Measurements on In0.5Al0.5P (alloy, F-43m) find a smallest direct gap of 2.61 eV (film, 6e+17 carriers per cm³, p-type cladding layer in laser structure, photoreflectance). At the GGA-PBEsol level, ordered In₀.₅Al₀.₅P (space group No. 160) (+2% equibiaxial strain in (0001)) shows a calculated band gap of 1.04 eV. According to r2SCANh, Ge₄ScBi₃Te₁₀ (space group No. 6) (+0.75% equibiaxial strain in (001)) (remark: doubtful: the step to a band edge, which was taken from another method's bands, may not hold here) has a calculated band gap of 1.07 eV. Measurements on unstrained Rb (Im-3m) find a band gap of 0 eV (a metal, no gap). According to WC, Rb (space group Im-3m) (+3% uniaxial strain along [001]) has a calculated band gap of 0.00 eV. According to LAK, RhCo (space group R-3m) (+3.6% biaxial strain in the (11-20) plane) has a calculated band gap of 0.00 eV. In the lab, In0.5Al0.5N (alloy, wurtzite, P63mc) shows an optical gap of 2.56 eV (film, sputtered on sapphire, degenerate n-type 10^20-10^21 cm-3, Burstein-Moss shifted). According to r²SCAN, ordered In₀.₅Al₀.₅N (space group No. 156) (ordered, space group P3m1, 25% unlike pairs) has a calculated band gap of 0.94 eV. According to r²SCAN, Co₆ZrGe₃Si₃ (space group No. 187) (+0.8% equibiaxial strain in (0001)) has a calculated band gap of 0.00 eV. Experimentally, unstrained SnO (P4/nmm) has a band gap of 0.7 eV (indirect, approximate). According to PBE0@PBE, SnO (space group Pmn21) (+1% uniaxial strain along [001], other dimensions held) has a calculated band gap of 2.67 eV. At the DFT-LDA level, GaAlBi₂O₆ (space group No. 146) shows a calculated band gap of 2.73 eV. According to PBEsol0, ZnBe₃Se₄ (space group No. 160) has a calculated band gap of 3.66 eV. In the lab, unstrained WSe2 (layer-type, P63/mmc) shows a band gap of 1.2 eV. According to GW (G0W0@PBE), 2H-WSe₂ (-0.75% equibiaxial strain in (0001)) has a calculated band gap of 1.37 eV. According to HSE, a two-dimensional (2D) nanosheet of MgO has a calculated band gap of 4.25 eV. According to HSE06@PBE, ordered Ga₀.₁₂₅Al₀.₈₇₅N (space group No. 156) (-0.75% equibiaxial strain in (0001)) has a calculated band gap of 4.73 eV. At the vdW-DF-cx level, V₄HfS₅Se₅ (space group No. 156) (at 2 GPa) shows a calculated band gap of 0.00 eV. According to revPBE, NiCo₆Fe₇ (space group No. 10) (-1% equibiaxial strain in (001)) has a calculated band gap of 0.00 eV. At the HSE06@PBE level, SnMgP₂ (space group No. 122) shows a calculated band gap of 1.90 eV. At the r2SCAN+rVV10 level, Ga₂NAs (space group No. 8) shows a calculated band gap of 0.00 eV.